Calculated properties

GGA-PBEsol gives TiRu2Ag (P4/mmm, No. 123) an average volume per atom of 15 Å^3/atom. GGA-PBEsol predicts that MnZnAsBr (P3m1, No. 156) (at 4 GPa) has a near-Fermi-level density of states (DOS, window half-width ≈ 0.2 eV) of 0.452 states/eV per atom, a mean carrier speed at the Fermi energy of 3.865 10⁵ m/s, a spin polarisation near the Fermi level of -32.15 % and a maximum spin magnetic moment on a single atom of 3.752 μB. GGA-PBEsol gives SiO2 (P6222) (at 6 GPa) an average volume per atom of 13 Å^3/atom. Experiment gives SiO2 (P6222) at ambient pressure a volume of 13.23 Å³/atom (diffraction). GGA-PBEsol predicts that LiCaHfNbO6 (F-43m, No. 216) (remark: doubtful) has a hole eff. mass (directional harmonic avg.) of 1.456 m_e. GGA-PBEsol predicts that CoAuCu2Sn4 (P2/m, No. 10) ((001)-plane biaxial strain: -3%, cell clamped out of plane) has an average nearest-neighbor distance of 2.547 angstrom, a shortest Au–neighbor distance in the first coordination shell of 2.510 angstrom and a distance from Au to its farthest first-shell neighbor of 2.729 angstrom. PET-OMAD-S+D3(BJ) (machine-learned potential) predicts that In4Se3S (P-3m1, No. 164) (P-3m1 ordered phase, 0% dissimilar pairs) has an average volume per atom of 27 Å^3/atom. DFT-LDA gives Al4Te2SeS (P3m1, No. 156) (at 8 GPa) an average volume per atom of 22 Å^3/atom. PBE+D3(BJ) gives In3GaSe4 (P3m1, No. 156) (+2% strain applied along the [11-20] axis) an avg. transverse strain ε_T of -0.499 %. PET-OMat-S (machine-learned potential) gives antifluorite magnesium plumbide (+0.75% isotropic strain within the (001) plane) an average volume per atom of 28 Å^3/atom. When unstrained Mg2Pb (Fm-3m) is measured, the volume is 26.38 Å³/atom (293 K, diffraction). GGA-PBEsol predicts that Mn5Ga3Al2 (C2/m, No. 12) (in the ferromagnetic phase) has a near-Fermi-level density of states (DOS, window half-width ≈ 0.4 eV) of 0.564 states/eV per atom, a spin polarisation near the Fermi level of -35.57 % and a maximum spin magnetic moment on a single atom of 2.488 μB. GGA-PBE gives Ni4In7Sb (R3m) a near-Fermi-level density of states (DOS, window half-width ≈ 0.4 eV) of 0.462 states/eV per atom. HSE06@PBE gives AsTaO4 (Cmmm) a computed band gap E_g of 2.2 eV. DFT-LDA gives NbTa2Si6 (C222) a near-Fermi-level density of states (DOS, window half-width ≈ 0.2 eV) of 0.376 states/eV per atom. GGA-PBEsol predicts that Mo2RhCoAl4 (R-3m, No. 166) (at 12 GPa) has a computed band gap E_g of 0.0 eV. GGA-PBEsol gives Ba2NbSnO6 (P4/mmm) (remark: doubtful) a near-Fermi-level density of states (DOS, window half-width ≈ 0.2 eV) of 0.201 states/eV per atom. GGA-PBEsol gives TlScS2 (P6_3/mmc, No. 194) a bulk modulus K of 57 GPa. r²SCAN+D3(BJ) predicts that In3GaP4 (Cm) has a computed direct gap E_g,dir of 1.165 eV. When In0.75Ga0.25P (P63mc) is measured, the band gap is 1.6 eV (nanostructure, 10 K, photoluminescence assigned to band-to-band emission). GGA-PBE predicts that B1 erbium monosulfide (+2.4% strain applied along the [001] axis) (remark: not the ground state) has a ρ of 7.502 g cm⁻³, an average nearest-neighbor distance of 2.781 angstrom, a shortest S–neighbor distance in the first coordination shell of 2.781 angstrom, a distance from S to its farthest first-shell neighbor of 2.852 angstrom and an avg. transverse strain ε_T of -0.139 %. As measured, unstrained ErS (Fm-3m) has a density of 8.38 g/cm³. PET-OMat-S (machine-learned potential) predicts that rhombohedral cadmium metastannate (-1.5% strain applied along the [0001] axis) has a total energy per atom referenced to zero strain of 1.092 meV per atom and a uniaxial stress (tension positive) of -1.719 GPa. HSE06@PBE gives calcite CaCO3 (R-3c) a computed direct gap E_g,dir of 7.344 eV. PET-MAD-S 1.6 (machine-learned potential) predicts that ZrGeTiSiO8 (I-4m2, No. 119) (at 10 GPa) has an average volume per atom of 10 Å^3/atom. GGA-PBE predicts that Ta5Cr3Al2C6 (P3m1, No. 156) (+1.5% isotropic strain within the (0001) plane) (remark: doubtful) has a near-Fermi-level density of states (DOS, window half-width ≈ 0.4 eV) of 0.466 states/eV per atom, a spin polarisation near the Fermi level of 36.39 %, a maximum spin magnetic moment on a single atom of 1.844 μB and a total energy per atom referenced to zero strain of 5.981 meV per atom. vdW-DF gives Tl2TeI6 (Fm-3m, No. 225) an electron effective mass of 0.26 m_e. PET-OMAD-S (machine-learned potential) predicts that zinc silicon nitride (P3m1, No. 156) has a C44 of 72.80 GPa.